Simulation summary

Calculations on SnGe [I-4m2, #119] with PBEsol yield a cell volume per atom of 23 Å3/atom.
With PBEsol, we obtain for beta-Ga a cell volume per atom of 18 Å3/atom. In experiments on it, the volume is 18.54 Å³/atom (248 K, diffraction).
Calculations on Cu2Sb-type MnAlGe [P4/nmm] with PET-OMat-S (machine-learned potential) yield a cell volume per atom of 15 Å3/atom. Experimentally, it has a volume of 15.15 Å³/atom (diffraction).
With PBE+D3(BJ), we obtain for 4Hb-TaSe2 [P63/mmc, #194] (under biaxial strain of -1.2% in the (0001) plane) a cell volume per atom of 20 Å3/atom. In the lab, unstrained TaSe2 (P63/mmc) shows a volume of 21.67 Å³/atom (diffraction).
With PBE, we obtain for rock-salt LiH a cell volume per atom of 8 Å3/atom. Experiment gives it a volume of 8.45 Å³/atom (diffraction).
Calculations on rock-salt InP with PBEsol yield a cell volume per atom of 20 Å3/atom. As measured, InP (F-43m) has a volume of 25.41 Å³/atom (diffraction).
Calculations on Co2NiSn [F-43m, #216] with r²SCAN (remark: doubtful) yield a cell volume per atom of 13 Å3/atom.
Calculations on Ag2HfMoO6 [R-3, #148] with PBE yield a cell volume per atom of 12 Å3/atom.
With MACE-MPA-0 (machine-learned potential), we obtain for W2GeSi3 [I41md, #109] (under uniaxial strain of +2% in the [001] direction) a cell volume per atom of 14 Å3/atom.
Calculations on Na2CdSe2O6 [R-3m, #166] with revTPSS yield a cell volume per atom of 15 Å3/atom.
With PET-MAD-S 1.6 (machine-learned potential), we obtain for Cs2SiCl2F4 [I4/mmm] (+0.5% biaxial strain in the (110) plane) a cell volume per atom of 23 Å3/atom.
With PET-OMAD-S (machine-learned potential), we obtain for TaNbP2 [Imm2, #44] (under biaxial strain of +1% in the (001) plane) a cell volume per atom of 16 Å3/atom.
With LDA, we obtain for InGa3S4 [P3m1, #156] (under uniaxial strain of -1.5% in the [1-100] direction) a cell volume per atom of 21 Å3/atom.
With LDA, we obtain for Sn4S7Se [Pm] a cell volume per atom of 22 Å3/atom.
With PET-OMat-S+D3(BJ) (machine-learned potential), we obtain for Na2CaOF2 [P4/mmm, #123] (under biaxial strain of -1% in the (001) plane) a cell volume per atom of 16 Å3/atom.
With PBE+U, we obtain for Cu2CoO2F [P-3m1, #164] a cell volume per atom of 10 Å3/atom.
Calculations on In3Al4P3As4 [R3m, #160] (at 4.5 gigapascals) with PET-OMAD-S+D3(BJ) (machine-learned potential) yield a cell volume per atom of 22 Å3/atom.
With PBE, we obtain for BaCaF4 [P4/mmm, #123] a cell volume per atom of 17 Å3/atom.
Calculations on zinc-blende ZnS [F-43m, #216] with PET-OMat-S (machine-learned potential) yield a cell volume per atom of 20 Å3/atom. Measurements on it find a volume of 19.84 Å³/atom (diffraction).
Calculations on Ga2Al2SiO8 [C2/m, #12] with MACE-MPA-0 (machine-learned potential) yield a cell volume per atom of 10 Å3/atom.
Calculations on Bi3As5 [R3m, #160] (at 2 gigapascals) with PBEsol yield a cell volume per atom of 25 Å3/atom.
With LDA, we obtain for TiAl [P-6m2] a cell volume per atom of 16 Å3/atom.
Calculations on Al4PAs3 [Fmm2, #42] with PBE yield a cell volume per atom of 23 Å3/atom.
With PET-MAD-S 1.6 (machine-learned potential), we obtain for Ba4AlSn3 [Pmm2] (+3.6% biaxial strain in the (001) plane) a cell volume per atom of 41 Å3/atom.